Computed values

Formula	Symmetry	Case	lab value	Method	Remark	net spin moment [μ_B/atom]
Heusler FeCo$_2$Si	-	+3% uniaxial strain along [111], other dimensions held	unstrained FeCo2Si (Heusler L2_1, Fm-3m): saturation moment per atom 1.5 μB (low temperature magnetometry)	r2SCAN	-	1.5
Co$_2$Mn$_2$Y	I4/mmm, No. 139	-1% biaxial strain in the (110) plane	-	PBEsol	doubtful	0.0
TiMnSb$_2$	P-3m1, No. 164	-	-	TASK	-	1.2
GaAlNp	P6/mmm, No. 191	+2.4% biaxial strain in the (0001) plane	-	optB86b-vdW	-	1.2
Al$_4$Ni$_4$Ru$_3$FeMn$_4$	P-43m, No. 215	-	-	AM05	-	1.0
Ni$_5$Co$_4$Fe$_3$	Pmm2, No. 25	-	-	PBEsol	-	1.4
RbNaMnH6	F-43m	on the lattice of KNaMnH6	-	WC	-	0.3
CrBiS2	C2/m	-	-	PBEsol	doubtful: it relaxed to a cell whose proportions differ from the given one's by over 8%	0.0